Simulation summary

| Formula | Symmetry | Case | Method | Remark | Result | experiment |
|---|---|---|---|---|---|---|
| CaReF6 | R-3, rhombohedral | -1% biaxial strain parallel to (11-20) | PBEsol | without LO-TO splitting | highest zone-center phonon 656 cm⁻¹ | - |
| GaIn4As3P2 | R3m, rhombohedral | 3 GPa | r2SCAN | - | change in volume -4.212 % | - |
| Ti3Pt5 | P4/mmm, tetragonal | - | r2SCAN | - | density of states within about 0.2 eV of the Fermi level 0.447 states/eV per atom | - |
| GaAlBP3 | Imm2, orthorhombic | - | MACE-MPA-0 (machine-learned potential) | - | bulk modulus 87 GPa | - |
| H3SBr | R3m | - | rev-vdW-DF2 | - | volume 15.2 Å³ per atom | - |
| MgGeZn3O5 | Imm2, orthorhombic | - | SevenNet-l3i5 (machine-learned potential) | - | lowest optical phonon at the zone centre (negative if imaginary) -162.6 cm⁻¹ | - |
| LiLu2O3H | Immm | - | PBEsol+SOC | - | electron effective mass 0.40 electron masses | - |
| chalcopyrite CdSnSb2 | - | +2.4% biaxial strain parallel to (100) | optB88-vdW | - | calculated band gap 0.00 eV | - |
| MgNiCuSn | F-43m | - | HSE06 | - | elastic constant C44 75.39 GPa; Poisson's ratio (Hill average) 0.312; longitudinal speed of sound in a polycrystal 4.763 km/s; transverse speed of sound in a polycrystal 2.490 km/s; elastic Debye temperature 335.5 K | - |
| Au2AgNiIn2 | C2, monoclinic | +2% biaxial strain parallel to (010) | r²SCAN+SOC | - | density of states within about 0.2 eV of the Fermi level 0.412 states/eV per atom | - |
| YGaH6 | R-3m, rhombohedral | - | r2SCAN | - | lattice constant a 4.290 Å; lattice constant c 12.87 Å; density 4.001 g/cm³; mean distance to the nearest neighbour 1.797 Å; shortest distance from Ga to its first shell of neighbours 1.712 Å; longest distance from Ga to its first shell of neighbours 1.712 Å | - |
| SrCa3Au4Sb4 | Fmm2, orthorhombic | - | PBEsol | - | volume 26.0 Å³ per atom | - |
| ScCuS2 | R3m, rhombohedral | - | PBEsol | - | formation energy -1.32 eV per atom | - |
| YAgSn2S4 | P2/m | -2% uniaxial strain along [001] | r2SCAN | - | volume 23.0 Å³ per atom | - |
| Na2In3Br2Cl3 | Cm, monoclinic | - | PBEsol | - | formation energy -1.14 eV per atom | - |
| NiIn2 | Fm-3m, cubic | - | PBEsol | - | bulk modulus 93 GPa | - |
| Cd2Zn2S3Se | Amm2, orthorhombic | - | HSE06 | - | calculated smallest direct gap 2.112 eV; hole mass (harmonic mean over directions) 0.390 m_e | - |
| CdZn3SeTe3 | Amm2, orthorhombic | - | PBEsol | doubtful | mean electronic relative permittivity 9.329; long-wavelength refractive index (mean over directions) 3.054 | - |
| CuSiAsO | R3m | - | SevenNet-0 (machine-learned potential) | - | shear modulus (Hill average) 15.70 GPa; Young's modulus (Hill average) 43.75 GPa; elastic constant C11 93.84 GPa; elastic constant C12 54.71 GPa; elastic constant C13 53.05 GPa; elastic constant C33 104.3 GPa | - |
| Ga2AlBP4 | R3m, rhombohedral | - | PET-OMAD-S (machine-learned potential) | - | volume 17.9 Å³ per atom | - |
| BaAgN2 | P4/mmm, tetragonal | - | PBEsol | - | volume 16.7 Å³ per atom | - |
| TeO3 | Pnna | - | HSE06 | - | calculated band gap 3.31 eV | TeO3 (R-3c): optical gap = 3.1 eV (at an unstated temperature, by diffuse reflectance) |
| LaLu3O6 | Pmn2_1, orthorhombic | (100)-plane biaxial strain: +2%, cell clamped out of plane | PBEsol | - | calculated band gap 2.40 eV | - |
| Sn2O3 | R-3, rhombohedral | +1.2% biaxial strain parallel to (0001) | rVV10 | - | energy relative to the unstrained cell 2.516 meV/atom; mean in-plane stress, positive in tension 1.927 GPa | - |
| Cd5STeSe3 | P1, triclinic | - | Stillinger-Weber (force field) | - | bulk modulus 53 GPa | - |
| Sr2HgO2Br2 | C2/m, monoclinic | - | r2SCAN | - | lowest optical phonon at the zone centre (negative if imaginary) 56.70 cm⁻¹; mean electronic relative permittivity 3.632; long-wavelength refractive index (mean over directions) 1.906 | - |
| Ir2RhZn | I-4m2, tetragonal | - | HSEsol | - | calculated band gap 0.00 eV | - |
| ordered KBr0.5I0.5 | R-3m, rhombohedral | - | PBEsol | - | lowest optical phonon at the zone centre (negative if imaginary) 59.86 cm⁻¹ | - |
| AgH4WNS4 | I-4, tetragonal | - | LDA | - | calculated smallest direct gap 1.840 eV | - |
| ordered ScTe0.5Se0.5 | R-3m, rhombohedral | - | r2SCAN | - | density 5.386 g/cm³; mean distance to the nearest neighbour 2.769 Å; lattice constant a 4.000 Å; lattice constant c 19.79 Å; shortest distance from Sc to another atom 2.692 Å | - |
| InS | I4/mmm, tetragonal | - | r2SCAN | - | density 4.195 g/cm³; mean distance to the nearest neighbour 2.656 Å; lattice constant a 4.843 Å; lattice constant c 9.914 Å; mean distance from the S site to its 4 nearest neighbours 2.656 Å | InS (Pnnm): density = 5.18 g/cm³ |
| IrNiCu4 | P4/mmm, tetragonal | - | r²SCAN+rVV10 | - | volume 11.7 Å³ per atom | - |